First-principles data

[r²SCAN] Ga₂TeSe (space group Cm, #8): calculated energy band gap = 0.99 eV; vs expt.: GaTe0.5Se0.5 (alloy, monoclinic, C2/m): band gap 1.8 eV (nanostructure, photoluminescence)
[r²SCAN] L10 PtPd (space group P4/mmm, #123): incompressibility = 232 GPa
[r²SCAN] Pt₂GeSi (space group Pmc2₁, #26), Sb substituting for Ge (Sb_Ge), 1 out of 8 (remark: doubtful: it includes the strain energy of another functional's geometry): ΔE_sub = 1.03 eV
[r²SCAN] SnGeO4 (space group Cmmm): volume = 10.7 Å³/atom
[r²SCAN] Ta₂ZrC₃ (space group P3̄m1, #164): electronic density of states near the Fermi level (within about 0.4 eV) = 0.271 states/eV per atom
[SCAN] SiP, As substituting for P (As_P) (site 3 of 3) in a sheet, 1 out of 18 (remark: doubtful): electron affinity (EA) = 3.88 eV
[optB88-vdW] BaHfSbBi(112̄0) surface (space group R3m, #160), 6.6 Å thick layer: electronic density of states near the Fermi level (within about 0.2 eV) = 0.862 states/eV per atom
[PBE] SnTiPbSrO₆ (space group R3m, #160) (remark: doubtful): hole conductivity effective mass (directional harmonic mean) = 1.353 m₀